crystal & space group & system & method & remark & result & lab value \\
\hline
tetragonal BaCoRhSn$_{2}$ & P4/nmm, #129 & - & DFT (LDA) & - & computed band gap 0.0 eV & - \\
α-PbO2-type GeO2 & Pbcn & -2% biaxial strain in the (010) plane & r²SCANh & - & computed smallest direct gap 4.112 eV & unstrained GeO2 (rutile, P42/mnm): band gap = 4.68 eV \\
tetragonal PbTa$_{8}$ & I4/mmm, #139 & - & PET-OMat-S (machine-learned potential) & - & volume 19 Å³ per atom & - \\
orthorhombic Al$_{6}$Ta$_{5}$ & Cmmm, #65 & - & r²SCAN-L & doubtful: it includes the strain energy of another functional's geometry & formation energy -0.2 eV per atom & - \\
trigonal Cd$_{5}$MgSeTe$_{5}$ & P3m1, #156 & - & DFT-r2SCAN & - & hole mass (harmonic mean over directions) 0.270 m_e & - \\
orthorhombic CaI$_{2}$ & Pnma, #62 & - & DD-r²SCANH & - & computed band gap 5.7 eV & CaI2 (P-3m1): band gap = 6.0 eV \\
tetragonal AlHgY$_{2}$ & P4/mmm, #123 & - & PET-OMat-S (machine-learned potential) & - & lowest optical phonon at the zone centre (negative if imaginary) 78.61 cm⁻¹ & - \\
B20 MnSi & P213 & - & DFT-PBEsol & - & magnetic moment 0.5 μB per atom & saturation moment per atom = 0.2 μB (cubic B20, single crystal, SQUID magnetometry) \\